Ge₅Si (space group P3m1), ε_biax = +2% in the (0001) plane, all other strains zero by PW91 → calculated band gap 0.0 eV
WSnS₃Se (space group P3m1) by rev-vdW-DF2 → average volume per atom 21 A^3/atom
GeZr4O10 (space group I4/mmm), at 16 GPa by PBEsol → ΔV/V_0 -5.660 %
Ca₂MnNiO₆ (space group P4/mmm) by PET-OMat-S (machine-learned potential) (remark: without LO-TO splitting) → highest optical phonon frequency at Γ 633 cm⁻¹
Sn3Pb6Si (space group R3m) by PET-OMAD-S (machine-learned potential) → average volume per atom 37 A^3/atom
Ba₂InTaO₆ (space group P4/mmm), (110)-plane biaxial strain: -1% by PBEsol → strain energy per atom 2.492 meV atom⁻¹, average in-plane normal stress (+ tensile, − compressive) -2.914 GPa
GaP, (110)-plane biaxial strain: +2% by GLLB-SC → electron effective mass 0.21 m₀; vs observed: GaP (F-43m): electron mass 0.25 m_e (n-type, cyclotron mass, B along [100], pulsed-field cyclotron resonance)
Re₃B (space group Cmcm), 6 GPa by PBE → largest Re–ligand distance in the first coordination shell 2.237 Å, ΔV/V_0 -1.571 %
GeSiO4 (space group Pmn21) by PBEsol → average volume per atom 9 A^3/atom
anti-Ruddlesden-Popper Ba4Sb2O (space group I4/mmm) by SevenNet-l3i5 (machine-learned potential) → formation enthalpy -1.5 eV/atom
Ba₃Sn₂Te₇ (space group I4/mmm) by r2SCAN+D3(BJ)-ATM → density of states within about 0.4 eV of the Fermi energy 0.299 states/eV per atom
MgCu2-type HfMo₂ by r2SCAN → average volume per atom 18 A^3/atom; vs observed: volume 17.93 Å³/atom (diffraction)
HfSe₂ (space group Pa-3) by r2SCAN → calculated band gap 0.3 eV; vs observed: HfSe2 (phase not stated): band gap 1.13 eV (single crystal, 298 K, indirect, E perpendicular to c, optical transmission)
SnGe3 (space group P3m1), +1.2% uniaxial strain along [0001] by GFN1-xTB (tight binding) → strain energy per atom 1.164 meV atom⁻¹, tension-positive uniaxial stress 1.192 GPa
MnFe4Pd2Ni3 (space group P4mm), +2.25% uniaxial strain along [100] by PET-OMat-S (machine-learned potential) → average volume per atom 13 A^3/atom
Zr4Fe6AlSb (space group P-3m1), no spin by WC → density of states within about 0.4 eV of the Fermi energy 1.446 states/eV per atom